How well do first-principles methods describe C2H9AsN4O4S (P-1)?

Volume. Calculations give 10.21 Å³/atom with r2SCAN+rVV10. In the lab it is 10.75 Å³/atom (295 K, diffraction).